Rb2TlIBr2 [P-3m1] / r2SCAN meta-GGA / atomic volume 36.7 A^3/atom
LaGeBr [P4/nmm] / r2SCAN+rVV10 / atomic volume 26.3 A^3/atom
CsAg [Fm-3m] / r2SCAN meta-GGA / atomic volume 54.9 A^3/atom
Zr5In2C3 [R-3m] / r2SCAN meta-GGA / atomic volume 17.3 A^3/atom
Mn8Al3B6 [Cmmm] / r2SCAN meta-GGA / atomic volume 10.1 A^3/atom
YBe2Al2 [Imma] / r2SCAN meta-GGA / atomic volume 15.7 A^3/atom
Ruddlesden–Popper Sr3Ti2O7 [I4/mmm] / r2SCAN meta-GGA / atomic volume 12.9 A^3/atom [experiment: volume 12.92 Å³/atom (diffraction)]
Na2LiAlH6 [Fm-3m] / r2SCAN meta-GGA / atomic volume 9.7 A^3/atom
ordered ZnSe0.2S0.8 [Imm2] / HSE06 hybrid DFT / atomic volume 20.6 A^3/atom
Ba4Pd3Si2P3 [R3] / r2SCAN meta-GGA / atomic volume 24.2 A^3/atom
LaPtSi3 [I4mm] / r2SCAN meta-GGA / atomic volume 18.4 A^3/atom
TaMo2SbS6 [C2/m] / optB86b-vdW / atomic volume 19.8 A^3/atom
LaRuGe [P4/nmm] / r2SCAN+rVV10 / atomic volume 21.8 A^3/atom
ZrSe2S [P21/m] / HSE06+D3 / atomic volume 21.6 A^3/atom
Na3NbSe4 [I-43m] / r2SCAN+rVV10 / atomic volume 25.2 A^3/atom
Y2PtAs2 [P6_3mc] / r2SCAN meta-GGA / atomic volume 22.2 A^3/atom
SrPbS2 [R-3m] / r2SCAN+rVV10 / atomic volume 26.9 A^3/atom
Sc2Pt2Sn [P4/mbm] / r2SCAN+rVV10 / atomic volume 18.8 A^3/atom
AgTe [P21/c] / r2SCAN meta-GGA / atomic volume 27.2 A^3/atom [experiment: AgTe (Pnma): volume 25.74 Å³/atom (diffraction)]
CsIF [I4/mmm] / r2SCAN meta-GGA / atomic volume 35.1 A^3/atom
YRh2Zn3 [Pma2] / DFT (PBEsol) / atomic volume 16.3 A^3/atom
KCaH3 [Pnma] / r2SCAN+rVV10 / atomic volume 17.3 A^3/atom
KNa2NiGe3 [Cmcm] / r2SCAN+rVV10 / atomic volume 23.8 A^3/atom
TaNb4Te4 [I4/m], no spin / r2SCAN meta-GGA / atomic volume 22.1 A^3/atom
KBa4BiP2 [I4/mcm] / r2SCAN+rVV10 / atomic volume 37.6 A^3/atom
Na2LiBaH4F [I4/mcm] / r2SCAN+rVV10 / atomic volume 13.4 A^3/atom
Bi3Se4 [R-3m] / r2SCAN+rVV10 / atomic volume 29.1 A^3/atom [experiment: volume 29.67 Å³/atom (diffraction)]
NaCu2Ge2 [I4/mmm] / r2SCAN meta-GGA / atomic volume 17.1 A^3/atom
LaTcB [P4/nmm] / DFT (PBEsol) / atomic volume 16.9 A^3/atom
HgPdS2 [P2_1/c] / r2SCAN+rVV10 / atomic volume 20.3 A^3/atom
Mg2ZnTeO6 [Ibca] / r2SCAN meta-GGA / atomic volume 11.0 A^3/atom
RbNF6 [R-3] / r2SCAN+rVV10 / atomic volume 12.9 A^3/atom